{"formula": "hexagonal ScCsO2", "sg": "P63/mmc", "xc": "hybrid DFT (HSE06)", "computed bandgap [eV]": 3.82}
{"formula": "triclinic V2FeMgO8", "sg": "P-1", "xc": "r2SCAN+U", "computed bandgap [eV]": 0.87}
{"formula": "Cd2SnGeN4", "sg": "I-42m", "xc": "hybrid DFT (HSE06)", "computed bandgap [eV]": 0.75}
{"formula": "orthorhombic OsSbS", "sg": "Pbca", "xc": "DD-RSH-CAM with spin-orbit coupling", "computed bandgap [eV]": 1.22, "experimental value": "OsSbS (P21/c): band gap = 1.2 eV (powder, 300 K, handbook value)"}